When the point defect C_N in Co3N in P6322 (sublattice concentration 1/6) is calculated with LDA+U, the DOS near E_F (about ±0.4 eV) is 0.331 states/eV per atom, the spin polarization ratio near the Fermi energy is 6.73 %, the total spin moment m_s of the cell is 25.74 μB and the max. atomic spin moment m_s is 1.521 μB. We ran OFR2 on the point defect Au_Zn (12-fold site) in Zr3Zn3N in Fd-3m (sublattice concentration 1/12) and found that its DOS near E_F (about ±0.4 eV) is 0.649 states/eV per atom. We ran DFT (PBEsol) on the (100) face of V2CoNi2Si4 in I4mm (d_slab = 7.5 Å) and found that its mean nearest-neighbour distance is 2.289 Å, its vertical distance between the film's topmost and bottommost nuclei is 6.107 Å and its smallest interatomic separation is 2.123 Å. When the point defect Ni_Sn in stannite Cu2HgSnTe4 (sublattice concentration 1/4) is calculated with r2SCAN meta-GGA (remark: doubtful: the k-mesh, or the interpolation on it, may be too coarse), the volume change per atom is -3.465 %. When the (010) face of Hg3STe2 in Imm2 (d_slab = 13.4 Å) is calculated with DFT-LDA (remark: doubtful: it includes the strain energy of another functional's geometry), the γ_surf is 0.26 J/m^2. When CoGaSn in Ima2 is calculated with BEEF-vdW, the V/N is 16.7 Å³/atom. When the point defect Sb_Se (site 1 of 3) in Ag3PSe4 in Pmn21 (sublattice concentration 1/16) is calculated with HSE06 hybrid DFT, the ΔE_sub is 1.31 eV. We ran r2SCAN meta-GGA on the point defect Sr_Y (15-fold site) in Mn5Si3-type Y5Si3 (sublattice concentration 1/20) and found that its ΔE_sub is 1.08 eV. When S substituting for As in Ca4NAsTe in Cmcm (1 in 4) is calculated with DFT (PBEsol), the ΔE_sub is -0.54 eV. We ran r2SCAN meta-GGA on the point defect Bi_Nb in Rb2NbCl6 in Fm-3m (sublattice concentration 1/4) and found that its ΔE_sub is 1.36 eV. When the point defect Zr_Pd in orthorhombic PdSe2 (sublattice concentration 1/8) is calculated with HSE06 hybrid DFT (remark: doubtful: it includes the strain energy of another functional's geometry), the ΔE_sub is -1.84 eV. We ran DFT-LDA on the (100) face of TiGeO4 in C2/m (d_slab = 9.3 Å) and found that its VBM depth below vacuum is 6.36 eV. We ran r²SCAN+rVV10 on the neutral point defect V_Sc (next to 8 Au) in Sc4PtAu3 in Pmmm (32-atom supercell) and found that its DOS near E_F (about ±0.4 eV) is 0.626 states/eV per atom. When the point defect I_Br in vacancy-ordered double perovskite Cs2TeBr6 in Fm-3m (sublattice concentration 1/24) is calculated with optPBE-vdW, the calculated width of the largest electronic gap close to E_F is 1.823 eV and the calculated energy separation between the highest filled and lowest empty states is 1.823 eV. In experiments on undoped Cs2TeBr6 (Fm-3m), the optical gap is 2.2 eV (optical). When the point defect Be_In in antiperovskite Sc3InN (sublattice concentration 1/8) is calculated with r2SCAN meta-GGA, the ΔE_sub is 1.70 eV. When Cs2AgCuO4 in Amm2 is calculated with SevenNet-0 (machine-learned potential), the V/N is 24.2 Å³/atom. We ran DFT (PBEsol) on the (0001) surface of Rh7Ni2 in P-31m (12.8 Å film) and found that its vacuum work function is 5.34 eV. We ran r2SCAN meta-GGA on the (11-20) surface of NaLiBe2As2 in P-3m1 (5.7 Å film) and found that its VBM depth below vacuum is 4.75 eV. When the neutral point defect V_Pd (next to 8 Pd and 4 Zr) in LaZrPd6 in P4/mmm (32-atom supercell) is calculated with OFR2, the DOS near E_F (about ±0.4 eV) is 0.204 states/eV per atom. When the neutral point defect v_W (site 1 of 3) in VWN2 in P3m1 (48-site supercell, all Δμ = 0 relative to the elemental phases) is calculated with DFT (PBEsol), the formation energy E_f is 1.23 eV. We ran HSE06 hybrid DFT on Cu substituting for Co in L12 TaCo3 in Pm-3m (1 in 24) and found that its DOS near E_F (about ±0.4 eV) is 0.365 states/eV per atom. When the neutral point defect Ge_S (site 3 of 3) in a sheet of InGeS3 (30-atom supercell) is calculated with HISS, the calculated width of the largest electronic gap close to E_F is 1.540 eV and the calculated energy separation between the highest filled and lowest empty states is 1.540 eV. We ran r2SCAN meta-GGA on MnCo2PdNi4 in P-4m2 and found that its magnetic moment is 1.30 μB/atom. When the (11-20) surface of RbGdO2 in R-3m (3.5 Å film) is calculated with HSE06 hybrid DFT, the magnetic moment is 1.75 μB/atom. We ran HISS on Lu2Si2O7 in P21/c and found that its calculated direct band gap is 7.615 eV. In experiments on Lu2Si2O7 (C2/m), the optical gap is 7.15 eV (10 K, exciton peak in synchrotron VUV luminescence excitation). We ran DFT (PBEsol) on K2SrSnCl6 in R3 and found that its calculated width of the largest electronic gap close to E_F is 3.702 eV and its calculated energy separation between the highest filled and lowest empty states is 3.702 eV. When a slab cut parallel to the (100) plane of YPdBC (with a thickness of about 9 Å, orientation given in the ordered crystal's own axes) is calculated with r2SCAN meta-GGA, the DOS near E_F (about ±0.2 eV) is 0.210 states/eV per atom. When the (010) face of Ti3Cu2Al4 in C2/m (d_slab = 6.4 Å) is calculated with PET-MAD-S 1.6 (machine-learned potential), the γ_surf is 1.79 J/m^2. When the (0001) surface of Ni3S2 in R32 (7.0 Å film) is calculated with DFT (PBEsol), the DOS near E_F (about ±0.2 eV) is 1.096 states/eV per atom. When the (110) face of MnRhCoSi in F-43m (d_slab = 4.1 Å) is calculated with HSE06 hybrid DFT, the DOS near E_F (about ±0.2 eV) is 0.369 states/eV per atom, the spin polarization ratio near the Fermi energy is -21.11 % and the max. atomic spin moment m_s is 4.227 μB. We ran MACE-MPA-0 (machine-learned potential) on ZnCd3Se8 in R-3 and found that its V/N is 24.8 Å³/atom. When the point defect Bi_Pt in Sn3PtS3Se5 in P3m1 (sublattice concentration 1/4) is calculated with HSE06 hybrid DFT, the calculated energy separation between the highest filled and lowest empty states is 0.000 eV.